First-principles data

Calculations on ScBrCl₂ in P1 with DFT-LDA yield an average volume per atom of 25.1 Å³ per atom.
Calculations on Ba₄RhAsCl₂ in P2/m with r2SCAN+D3(BJ) yield an average volume per atom of 34.3 Å³ per atom.
Calculations on KAuO2 in Cmcm with optB88-vdW yield an average volume per atom of 19.1 Å³ per atom. When KAuO2 (Pmmm) is measured, the volume is 15.75 Å³/atom (diffraction).
Calculations on fluorite-type PtSn₂ with PET-OMAD-S (machine-learned potential) yield an average volume per atom of 22.4 Å³ per atom. In experiments on it, the volume is 22.25 Å³/atom (diffraction).
With rMS-RPBEl, we obtain for indium niobate in Pnc2 (-2.4% biaxial strain in the (001) plane) an average volume per atom of 12.3 Å³ per atom. In experiments on unstrained InNbO4 (P2/c), the volume is 11.96 Å³/atom (diffraction).
Calculations on powellite (calcium molybdate) (-1% biaxial strain in the (001) plane) with DFT (r2SCAN) yield an average volume per atom of 12.8 Å³ per atom. As measured, unstrained CaMoO4 (I41/a) has a volume of 12.99 Å³/atom (298 K, diffraction).
Calculations on ZrPtS₂Te₂ in P3m1 with r2SCAN+rVV10 yield an average volume per atom of 25.6 Å³ per atom.
Calculations on BaSrMg₄Au₂Ag₂ in Amm2 with MACE-MPA-0 (machine-learned potential) yield an average volume per atom of 25.6 Å³ per atom.
Calculations on InAl₂BAs₄ in R3m with DFT-LDA yield an average volume per atom of 21.3 Å³ per atom.
Calculations on CsRbP₂F₈ in C2 with DFT (r2SCAN) yield an average volume per atom of 19.5 Å³ per atom.
With DFT (PBEsol), we obtain for Zn₃PbTe₄ in P4̄3m an average volume per atom of 32.1 Å³ per atom.
With DFT (r2SCAN), we obtain for YZr₃N₄ in Pm3̄m an average volume per atom of 12.6 Å³ per atom.
Calculations on NbPt₂ in I4/mmm with rMS-RPBEl yield an average volume per atom of 16.0 Å³ per atom. In the lab, NbPt2 (Immm) shows a volume of 15.60 Å³/atom (diffraction).
Calculations on Cu₂CdSnSSe₃ in Cm (+1% uniaxial strain along [010]) with DFT (PBEsol) yield an average volume per atom of 23.2 Å³ per atom.
With WC, we obtain for Ba₂SeS₂ in Cmc2₁ an average volume per atom of 29.2 Å³ per atom.
Calculations on anti-Ruddlesden-Popper Ca4Sb2O in I4/mmm with DFT (PBEsol) yield an average volume per atom of 24.9 Å³ per atom. When Ca4Sb2O (I4/mmm) is measured, the volume is 25.53 Å³/atom (diffraction).
Calculations on CaCo₂SiGe in I4mm with LAK yield an average volume per atom of 15.7 Å³ per atom.
Calculations on NbIr3 in Pm-3m (+0.75% biaxial strain in the (001) plane) with SCAN yield an average volume per atom of 14.4 Å³ per atom. Measurements on unstrained NbIr3 (Pm-3m) find a volume of 14.72 Å³/atom (diffraction).
Calculations on aluminum nitride in P4₂/mnm (at 3 GPa) with r2SCAN+rVV10 yield an average volume per atom of 10.6 Å³ per atom. When AlN (P63mc) at ambient pressure is measured, the volume is 10.43 Å³/atom (diffraction).
With DFT (PBEsol), we obtain for VMoN₂ in P312 an average volume per atom of 9.1 Å³ per atom.
Calculations on 2H-barium nickelate in P6₃/mmc (+0.75% biaxial strain in the (10-10) plane) with MACE-MPA-0 (machine-learned potential) yield an average volume per atom of 13.8 Å³ per atom. When unstrained BaNiO3 (P63/mmc) is measured, the volume is 13.20 Å³/atom (diffraction).
Calculations on Cd₄ZnS₄Se in R3m with PET-OMat-S (machine-learned potential) yield an average volume per atom of 25.6 Å³ per atom.
Calculations on Ti₂CN₄ in P3̄m1 with optB88-vdW yield an average volume per atom of 10.7 Å³ per atom.
With DFT (PBEsol), we obtain for Pb₃CdTe₃S in Pmmm an average volume per atom of 30.0 Å³ per atom.
Calculations on GaAlO₃ in R3m (at 1.5 GPa) with PBEsol+D3 yield an average volume per atom of 10.0 Å³ per atom.
Calculations on Mg₂PtPd in P4/mmm with hybrid DFT (HSE06) yield an average volume per atom of 15.6 Å³ per atom.
Calculations on MgVI₄ in R3̄m with PET-OMat-S+D3(BJ) (machine-learned potential) yield an average volume per atom of 32.2 Å³ per atom.
Calculations on titanium monosilicide in Cmcm with DFT (PBEsol) (remark: doubtful: it relaxed to a cell whose proportions differ from the given one's by over 8%) yield an average volume per atom of 14.5 Å³ per atom.
Calculations on Y₃Ag₂Al in P4/mmm with SevenNet-0 (machine-learned potential) yield an average volume per atom of 24.2 Å³ per atom.
Calculations on dichromium nitride in P6₃/mmc with hybrid DFT (HSE06) yield an average volume per atom of 8.9 Å³ per atom. Experimentally, Cr2N (P-31m) has a volume of 9.97 Å³/atom (diffraction).
Calculations on LaCuPb in P6₃mc with PET-OMAD-S (machine-learned potential) yield an average volume per atom of 24.4 Å³ per atom.
Calculations on YRu₂GaSi in I4mm with DFT (r2SCAN) yield an average volume per atom of 17.2 Å³ per atom.